paraelectric SbSI [Pnma] | BLYP (remark: it relaxed far from the starting structure; of the electrons alone, at long wavelengths) | refractive index n: 2.10 | birefringence: 1.18 [expt.: SbSI (phase not stated): refractive index 3.8 (single crystal, greatest principal value, typical value)]
weissbergite (thallium antimony sulfide) | BLYP (remark: of the electrons alone, at long wavelengths) | refractive index n: 2.57 | birefringence: 0.988
CdCl2-type nickel chloride, at the r2SCAN+U+rVV10 geometry | r2SCAN+U+rVV10 with independent particles and G0W0's gap, at 589 nm | refractive index n: 1.96 | birefringence: 0.0761
double perovskite barium zinc tungstate | r2SCAN (remark: of the electrons alone, at long wavelengths) | refractive index n: 2.14 | birefringence: 0.000
wolframite-type magnesium tungstate [P2/c], using the r2SCAN-rVV10 relaxed structure | r2SCAN (remark: of the electrons alone, at long wavelengths) | refractive index n: 2.03 | birefringence: 0.212 [expt.: refractive index 1.988 (at 633 nm, least principal value, prism coupler)]
rock-salt sodium iodide | BLYP (remark: of the electrons alone, at long wavelengths) | refractive index n: 1.78 | birefringence: 0.000 [expt.: refractive index 1.85 (298 K, Tl-activated)]
X2 phase yttrium orthosilicate | BLYP (remark: of the electrons alone, at long wavelengths) | refractive index n: 1.84 | birefringence: 0.0254 [expt.: refractive index 1.8 (monoclinic C, single crystal)]
Y211 [Pnma] | LDA (remark: of the electrons alone, at long wavelengths) | refractive index n: 2.85 | birefringence: 0.878